First-principles data

formula; symmetry; case; measured; functional; remark; result
Rh3Ge2Se2; #166; in the Rh3Pb2Se2 lattice; -; DFT (r2SCAN); -; DOS within ~0.2 eV of E_F 0.380 states/eV per atom
Al5PSb4; R3m; -; -; PET-OMat-S (machine-learned potential); -; bulk elastic modulus 53 GPa
titanium nitride; -; at 12 GPa; TiN (Fm-3m) at ambient pressure: volume 9.49 Å³/atom (diffraction); DFT-PBE; -; mean atomic volume 9 Å³ per atom
InAl2P3; Imm2; -; -; GW (G0W0 from PBEsol); -; computed minimum direct band gap 2.315 eV
thallium antimony telluride; #166; -; -; DFT-PBE; -; E_f -0.2 eV/atom
PbCsBr2I; #38; ε_[100] = +3%, uniaxial; -; DFT-PBEsol; -; computed minimum direct band gap 1.405 eV
Pt3Fe; #123; -; Pt3Fe (Pm-3m): ordered moment 3.3 μB (for Fe, neutron diffraction); RPBE; -; "DOS within ~0.4 eV of E_F 0.875 states/eV per atom; maximum spin magnetic moment on a single atom 3.366 μB"
GePb3C3Sn; #25; ε_[100] = -1.5%, uniaxial; -; DFT (r2SCAN); -; "cell length a 3.731 Å; unit cell dimension b 7.943 Å; lattice parameter c 5.554 Å; mass density 8.565 g/cm3; mean nearest-neighbour distance 2.327 Å; minimum first-shell coordination distance d_min of Sn 2.228 Å"
molybdenum phosphide; #194; initial structure: NiAs type; -; DFT (LDA); -; DOS within ~0.4 eV of E_F 0.416 states/eV per atom
Ga2Co3Mn3; #166; (0001)-plane biaxial strain: +1.2%; -; MACE-MPA-0 (machine-learned potential); -; "energy relative to the unstrained structure 3.499 meV atom⁻¹; ⟨σ_∥⟩ (tension positive) 3.670 GPa"
Li4H3O3I; #11; -; -; PW91; -; E_f -1.7 eV/atom
Pd2RuPtSi8; Pmm2; on the lattice of Co2RuPtSi8; -; revPBE; -; computed E_g 0.0 eV
wurtzite CdSe; P63mc; -; volume 28.05 Å³/atom (diffraction); PBE+D4; -; mean atomic volume 29 Å³ per atom
Ni4Pt3Fe5; #6; (001)-plane biaxial strain: +1.2%; -; DFT-PBEsol; -; mean atomic volume 12 Å³ per atom
TiSiC2; Pm; Pm order with 67% unlike pairs; -; PBE0; -; computed E_g 2.4 eV
Fe3LaSi2; #191; FM spin arrangement; -; DFT (r2SCAN); doubtful: it includes the strain energy of another functional's geometry; E_f -0.2 eV/atom
Fe2GeS2Se; #7; ε_[001] = -0.8%, uniaxial; -; AM05; -; m_e* 1.12 m_e
AlGa2GdO6; #8; -; -; DFT-PBEsol; doubtful; hole effective mass (harmonic mean over directions) 2.304 m_e
Ga6PAs2Sb3; #6; -; -; RPBE; doubtful: it includes the strain energy of another functional's geometry; E_f -0.2 eV/atom
gamma-titanium monohydride; #131; (001)-plane biaxial strain: -1.2%; -; DFT (r2SCAN); -; mean atomic volume 10 Å³ per atom
ordered Sn0.0625Si0.4375Ge0.5; #115; applied [001]–[100] shear of +1.5%; -; DFT-PBEsol; -; "mean nearest-neighbour distance 2.418 Å; minimum first-shell coordination distance d_min of Si 2.398 Å; longest Si–neighbour distance in the first coordination sphere 2.426 Å"
Mo2W2STe7; #6; ε_[100] = -2%, uniaxial; -; DFT (r2SCAN); doubtful; hole effective mass (harmonic mean over directions) 2.166 m_e
InYCa2Te5; #4; -; -; PET-OMAD-S (machine-learned potential); -; bulk elastic modulus 35 GPa
Cd2Mn6CN; #123; -; -; SevenNet-0 (machine-learned potential); -; mean atomic volume 13 Å³ per atom